Simulation summary

uranium monoantimonide [Pm3̄m, no. 221]
functional: PBEsol
energy difference ΔE vs. the rock salt (B1) structure: -85.66 meV atom⁻¹
Poisson's ratio (Voigt–Reuss–Hill average): 0.353
longitudinal sound velocity vl (polycrystalline): 3.333 km/s
transverse wave speed cT in a polycrystalline solid: 1.590 km/s
elastic Debye temperature θD: 183.0 K

intermetallic PdHg₂ [C2/m, no. 12]
functional: PBEsol
volume: 19 Å^3/atom

alpha-diplatinum silicide
functional: r2SCAN
volume: 15 Å^3/atom
experiment: volume 15.49 Å³/atom (diffraction)

intermetallic Mn₃FeCo₂Ni₆ [Pmm2, no. 25], biaxial ε∥ = -1%, (001) plane
functional: PET-OMat-S (machine-learned potential)
ΔE vs. the undeformed cell: 2.406 meV atom⁻¹
average in-plane stress (σxx + σyy)/2 (tensile > 0): -3.411 GPa

C₁₄H₈Se₂ [P2₁/c, no. 14], biaxial ε∥ = -1%, (100) plane
functional: GW (G0W0@r2SCAN)
calculated Eg^dir: 4.102 eV

Au5Zn4Sn [P4/mmm]
functional: HSE06
calculated E_gap: 0.0 eV

Li4CoSn2S7 [C2]
functional: rSCAN
net spin moment: 0.2 Bohr magnetons per atom

Ge3SiC [Ima2]
functional: vdW-DF3-opt1
density of states N(E) averaged over approximately EF ± 0.2 eV: 0.102 states/eV per atom

Cd2Al2O5 [R3m]
functional: MACE-MPA-0 (machine-learned potential)
elastic stiffness c44: 26.65 GPa
Poisson's ratio (Voigt–Reuss–Hill average): 0.393
longitudinal sound velocity vl (polycrystalline): 5.707 km/s
transverse wave speed cT in a polycrystalline solid: 2.397 km/s
elastic Debye temperature θD: 351.6 K

elemental nitrogen [P2₁, no. 4], at a pressure of 4 GPa
functional: PBEsol+D3(BJ)
calculated Eg^dir: 6.376 eV
experiment: N2 (Pa-3): optical gap 8.5 eV (film, 6 K, VUV absorption)

Al₂Hf₂O₇ (aluminum hafnium oxide) [C2/m, no. 12]
functional: DD-RSH-CAM
calculated E_gap: 7.0 eV

lithium hexafluoroplumbate(IV) [R3, no. 146]
functional: HSEsol
volume: 12 Å^3/atom

MgV₂S₄ (magnesium vanadium sulfide) [Fd3̄m, no. 227], parallel magnetic moments
functional: r2SCAN
calculated E_gap: 0.0 eV

Bi₂InGaC₂O₂ [P3m1, no. 156], constrained to the Y₂InGaC₂O₂ lattice
functional: SevenNet-0+D3(BJ) (machine-learned potential)
elastic stiffness c44: 20.64 GPa
Poisson's ratio (Voigt–Reuss–Hill average): 0.432
longitudinal sound velocity vl (polycrystalline): 5.023 km/s
transverse wave speed cT in a polycrystalline solid: 1.734 km/s
elastic Debye temperature θD: 239.6 K

Mg₂Cd₃S₄Se [I4̄m2, no. 119]
functional: PET-OMat-S (machine-learned potential)
volume: 26 Å^3/atom

Rb3TlNa2Li2Te4 [Fmm2]
functional: HSE06
calculated E_gap: 2.7 eV

PbSnSeTe [P4mm, no. 99], uniaxially strained by -3% along [001]
functional: PBEsol
uniaxial stress (+ tensile, − compressive): -4.138 GPa

intermetallic MnNiGa₂ [P4/mmm, no. 123], constrained to the MnPdGa₂ lattice
functional: WC
net spin moment: 0.6 Bohr magnetons per atom

intermetallic Cr₈Co [I4/mmm, no. 139], uniaxially strained by +1.2% along [100]
functional: PBEsol
density of states N(E) averaged over approximately EF ± 0.2 eV: 0.991 states/eV per atom
spin polarization near the Fermi level: 14.06 %
maximum atom-resolved spin moment: 1.313 Bohr magnetons
ΔE vs. the undeformed cell: 1.704 meV atom⁻¹
uniaxial stress (+ tensile, − compressive): 4.082 GPa

MoWSe₆ (molybdenum tungsten selenide) [P4mm, no. 99]
functional: PBEsol
calculated E_gap: 0.0 eV

In₂GaBNP₃ [P1, no. 1], biaxial ε∥ = -1%, (010) plane
functional: HSE06
cell parameter a: 5.221 angstrom
cell length b: 5.322 angstrom
unit-cell parameter c: 6.062 angstrom
density ρ: 5.034 g/cm^3
mean nearest-neighbour distance: 1.951 angstrom
distance from indium to the closest atom in its first coordination shell: 2.199 angstrom

C₂P₂O₆Te₂ [C2/c, no. 15], at a pressure of 6 GPa
functional: TASK
density of states N(E) averaged over approximately EF ± 0.4 eV: 0.117 states/eV per atom

dithallium telluride [P3̄m1, no. 164], biaxial ε∥ = +3%, (0001) plane
functional: HSE06
remark: doubtful: two programs disagree under PBEsol
cell parameter a: 4.958 angstrom

intermetallic TiFe₂Al [P4/mmm, no. 123], biaxial ε∥ = -2.25%, (100) plane
functional: vdW-DF2
net spin moment: 0.1 Bohr magnetons per atom
experiment: unstrained TiFe2Al (phase not stated): saturation moment per atom 0.0275 μB (4.2 K)